First-principles data

Rb₂ZrCl₂Br₄ in C2/m, #12, uniaxial strain ε = -1% along [010]; DFT (PBEsol); cell volume per atom: 31.4 Å3/atom
TlInMo₂O₈ (thallium indium molybdenum oxide) in P3̄m1, #164; DFT-LDA; cell volume per atom: 17.2 Å3/atom
K₂NaIBr₂ in Immm, #71; DFT (PBEsol); cell volume per atom: 34.3 Å3/atom
SrPdAuSi₂ (strontium palladium gold silicide) in I4̄m2, #119, uniaxial strain ε = +2.4% along [110]; MACE-MPA-0 (machine-learned potential); cell volume per atom: 19.6 Å3/atom
intermetallic Nb₂FeMn in Fm3̄m, #225; DFT (PBEsol); cell volume per atom: 13.9 Å3/atom
intermetallic Hf₆Nb₂CrIn₃ in Cmmm, #65; DFT (r2SCAN); cell volume per atom: 20.3 Å3/atom
Mg₂Sc₂Au₄B (magnesium scandium gold boride) in I4/mmm, #139; PET-OMat-S (machine-learned potential); cell volume per atom: 18.1 Å3/atom
La3Te2S in P-3m1, at 4 GPa; hybrid DFT (HSE06); cell volume per atom: 29.0 Å3/atom
ε-Ti2N in P42/mnm, -2% biaxial strain in the (110) plane; hybrid DFT (HSE06); cell volume per atom: 11.7 Å3/atom; vs measured: unstrained Ti2N (P42/mnm): volume 12.37 Å³/atom (diffraction)
Au2SiSb in R-3m; hybrid DFT (HSE06); cell volume per atom: 20.1 Å3/atom
HgZn₄TeS₄ in P1, #1; DFT (r2SCAN); cell volume per atom: 22.3 Å3/atom
B20 PdAl, +2% equibiaxial strain in (001); hybrid DFT (HSE06); cell volume per atom: 14.7 Å3/atom
intermetallic TiIr₂Sn in I4/mmm, #139; MS0; cell volume per atom: 15.4 Å3/atom
intermetallic TaCoIr₂ in I4̄m2, #119; rev-vdW-DF2; cell volume per atom: 14.1 Å3/atom
intermetallic Li₃Cu in Pmm2, #25; DFT-LDA; cell volume per atom: 13.7 Å3/atom
Ba₂CaB₂Se₄S₂ in P1̄, #2; DFT (r2SCAN); cell volume per atom: 26.5 Å3/atom
YCuS2 in P-421m; CAM-B3LYP+SOC; cell volume per atom: 21.0 Å3/atom; vs measured: YCuS2 (Pnma): volume 21.06 Å³/atom (diffraction)
LaNi₂B₂C in I4/mmm, #139; DFT (r2SCAN); cell volume per atom: 11.6 Å3/atom
GaS (gallium sulfide) in Pnnm, #58; DFT (PBEsol); cell volume per atom: 19.9 Å3/atom; vs measured: GaS (P63/mmc): volume 21.57 Å³/atom (diffraction)
intermetallic HfAuIn in F4̄3m, #216; DFT (r2SCAN); cell volume per atom: 22.1 Å3/atom
Sb₂S₂Te in R3̄m, #166, +1.5% equibiaxial strain in (0001); r2SCAN+D3(BJ); cell volume per atom: 27.1 Å3/atom
Sr₄PbTe₄Se in Cm, #8; DFT (r2SCAN); cell volume per atom: 35.9 Å3/atom
Lu2Si2O7 in C2/m, +1.5% biaxial strain in the (100) plane; DFT (PBEsol); cell volume per atom: 12.7 Å3/atom; vs measured: unstrained Lu2Si2O7 (C2/m): volume 12.51 Å³/atom (293 K, diffraction)
Rb2ZnCdOSe2 in Cm; DFT (PBEsol); cell volume per atom: 25.0 Å3/atom